First-principles data

According to DFT (r2SCAN), ScInN2 (P4/nmm) has a volume per atom of 12 Å^3/atom.
At the DFT (r2SCAN) level, Al2Ba3MoO9 (P-3m1) (at 2 GPa) shows a volume per atom of 12 Å^3/atom.
According to DFT (PBEsol), AgAlF6Tl2 (Fm-3m) has a volume per atom of 15 Å^3/atom.
According to optB88-vdW, ilmenite NaNbO3 has a volume per atom of 13 Å^3/atom. Measurements on it find a volume of 12.83 Å³/atom (diffraction).